First-principles data

As measured, unstrained IrSn (P63/mmc) has a volume of 19.05 Å³/atom (diffraction). PET-OMat-S (machine-learned potential) predicts that NiAs-type IrSn (P63/mmc) (+1.5% uniaxial strain along [1-100]) has an atomic volume of 20.0 Å³/atom.

RPBE+D3 predicts that cubic GaSb has an atomic volume of 29.5 Å³/atom.

PET-OMat-S (machine-learned potential) gives tetragonal Cu₄Ag₂Ni (I4mm, No. 107) ((001)-plane biaxial strain: -4.5%) an atomic volume of 13.2 Å³/atom.

GGA-PBEsol predicts that monoclinic Pb₆S₃Se₂Te (P2/m, No. 10) (-2% uniaxial deformation along [100]) has an atomic volume of 27.7 Å³/atom.

PET-OMAD-S (machine-learned potential) gives monoclinic Ga₃InSc₂N₆ (Pm, No. 6) ((001)-plane biaxial strain: -1%) an atomic volume of 10.4 Å³/atom.

PET-OMat-S (machine-learned potential) gives cubic HAuO₂ (Pa3̄, No. 205) an atomic volume of 9.7 Å³/atom.

PET-OMAD-S+D3(BJ) (machine-learned potential) predicts that monoclinic W₂Se₃S (Cm, No. 8) ((001)-plane biaxial strain: +1.6%) has an atomic volume of 18.7 Å³/atom.

AM05 predicts that rhombohedral AuSbAsI (R3m, No. 160) has an atomic volume of 27.3 Å³/atom.